DFT results

We ran HSE06@PBE on the (11-20) facet of Al2PAs in R3m (7.9 Å thick film) and found that its IP is 6.0 eV.

We ran DFT-LDA on the (110) facet of body-centered cubic Ta (9.4 Å thick film) and found that its computed bandgap energy is 0.0 eV. Experimentally, bulk Ta (Im-3m) has a band gap of 0 eV (a metal, no gap).